PBEsol predicts that stannite-type Cu<sub>2</sub>CdSnTe<sub>4</sub> (-1.5% [100] uniaxial strain) has a ΔE vs. the undeformed cell of 0.725 meV per atom and a uniaxial stress (tension positive) of -0.489 GPa.
SevenNet-0 (machine-learned potential) predicts that Zr3Pt2Ni (P21/m) has a V/N of 18.6 A^3/atom.
vdW-DF3-opt1 gives YZnIn (C2/m) (remark: doubtful: it includes the strain energy of another functional's geometry) a ΔH<sub>f</sub> of -0.49 eV atom⁻¹.
PBEsol+SOC predicts that ScIrCoGe (F-43m, No. 216) has a net spin moment of 0.25 μB per atom.
rVV10 gives C7H4BrNS (P21) (at 4.5 GPa) a calculated minimum direct band gap of 1.926 eV.
SCAN gives ZrMg<sub>2</sub>Ga (I4/mmm, No. 139) (cell parameters taken from ZrIn<sub>2</sub>Ga) a N(E) within ~0.2 eV of E<sub>F</sub> of 1.016 states/eV per atom and a mean carrier speed at the Fermi energy of 3.156 10⁵ m/s.
PBEsol gives Ru6Ag6CuNi3 (Fmm2) a N(E) within ~0.4 eV of E<sub>F</sub> of 1.039 states/eV per atom.
HSE06 gives CuPS<sub>3</sub> (P4<sub>2</sub>/mnm, No. 136) (external pressure of 3 GPa) a calculated minimum direct band gap of 2.452 eV and an orientationally averaged effective hole mass (harmonic average) of 1.244 m_0. Measurements on CuPS3 (P42/mnm) at ambient pressure find a band gap of 2.2 eV (298 K, UV-vis diffuse reflectance).